First-principles data

CuAu-type BiNa was studied in PBEsol, where its electronic density of states near the Fermi level (within about 0.2 eV) equals 0.362 states/eV per atom and its Fermi velocity averaged over the Fermi surface equals 10.69 10⁵ m/s.

cubic PdSe2 was studied in PBE, where its electronic density of states near the Fermi level (within about 0.4 eV) equals 0.566 states/eV per atom.

The (11-20) surface of rhombohedral ordered Cd0.5Hg0.5S (R3m) (6.2 Å thick layer) was studied in PBE, where its IP equals 5.69 eV.

Within PBE, the (1 0 0) surface of monoclinic ZnMg2O3 (C2/m) (12.8 Å thick layer) is found to have an IP of 5.16 eV.

Within r2SCAN, the (1 0 0) surface of orthorhombic ordered Mg0.2Hg0.6Zn0.2Te (Imm2) (6.8 Å thick layer) is found to have a calculated band-gap energy of 1.27 eV.

The (1 0 0) surface of orthorhombic GaIn2As2Sb (Imm2) (8.8 Å thick layer) was studied in PBE, where its IP equals 4.85 eV.

Within PBE, cubic ordered Rb0.25Na0.75MgF3 (Im-3m) is found to have a calculated band-gap energy of 6.18 eV.

Within PBEsol, a neutral arsenic-site vacancy (next to 1 Al and 3 Ga) in monoclinic ordered Ga0.2Al0.8P0.6As0.4 (Cm) (30-atom simulation cell, with respect to the elemental phases) is found to have a formation energy E_f of 3.25 eV.

rhombohedral SnSi7Ge7C (R3m) was studied in MACE-MPA-0 (machine-learned potential), where its bulk elastic modulus equals 65 GPa.

Within PBE+SOC, a nanosheet of ordered Hf0.5Ti0.5Se2 (remark: doubtful) is found to have an electronic density of states near the Fermi level (within about 0.4 eV) of 0.199 states/eV per atom.

orthorhombic Ni3CoFe4 (Cmmm) was studied in LDA (remark: doubtful: it includes the strain energy of another functional's geometry), where its formation energy equals 0.00 eV per atom.

Within PET-OMAD-S (machine-learned potential), AuIn2Sb2 (P2/c) is found to have a lowest q = 0 optical phonon frequency ν_opt (minus sign if imaginary) of 26.07 1/cm.

Arsenic replacing selenium in trigonal ordered Cd0.5Hg0.5S0.5Se0.5 (P3m1) (1 in every 9 substituted) was studied in PBE, where its calculated energy gap between occupied and unoccupied states equals 0.000 eV.

Within PBEsol, the (1 0 0) surface of tetragonal NiAgCaP2 (I-4m2) (6.1 Å thick layer) is found to have a specific surface energy of 1.05 J m-2.

cubic In2Ge2O7 (Fd-3m) was studied in SevenNet-0+D3(BJ) (machine-learned potential), where its cell volume per atom equals 10.8 Å³/atom. As measured, In2Ge2O7 (C2/m) has a volume of 12.73 Å³/atom (300 K, diffraction).

Within PET-OMAD-S (machine-learned potential), the (1 0 0) surface of B19 PtTi (Pmma) (9.1 Å thick layer) (remark: doubtful: the cells may differ in a second way, such as a distortion that only some of them made, so their differences needn't come from the stated change) is found to have a specific surface energy of 2.11 J m-2.

Within PBE, the (1 0 1) surface of tetragonal Bi2Cu (I4/mcm) (6.6 Å thick layer) is found to have a work function of 4.19 eV.

Within PBEsol, the (11-20) surface of trigonal ordered In0.5Al0.5Sb (P3m1) (11.2 Å thick layer) is found to have a specific surface energy of 0.45 J m-2.

Within PET-OMAD-S (machine-learned potential), orthorhombic CdNa (Pmmn) is found to have a formation energy of 0.00 eV per atom.

A neutral Hf vacancy (next to 2 C and 4 N) in Hf4CN3 (I4/mmm) (32-atom cell) was studied in PBEsol, where its electronic density of states near the Fermi level (within about 0.4 eV) equals 0.212 states/eV per atom.

Arsenic replacing silicon (next to 4 Si) in tetragonal ordered Si0.75Sn0.25 (P-4m2) (+1.6% (001) epitaxial strain, dopant fraction 1/24) was studied in WC (remark: doubtful), where its total magnetization of the cell equals 0.000 μ_B and its maximum local spin moment equals 0.000 μ_B.

Within r2SCAN, B substituting for N (site 1 of 3) in ZrTi4N5 (R-3m) (5% B) is found to have an electronic density of states near the Fermi level (within about 0.4 eV) of 0.378 states/eV per atom.

Within r2SCAN, the (0 0 1) surface of S-phase Al2CuMg (7.1 Å thick layer) is found to have a work function of 4.09 eV.

The (0 1 0) surface of monoclinic Ga8ScBa (C2/m) (6.9 Å thick layer) was studied in PBEsol, where its work function equals 3.92 eV.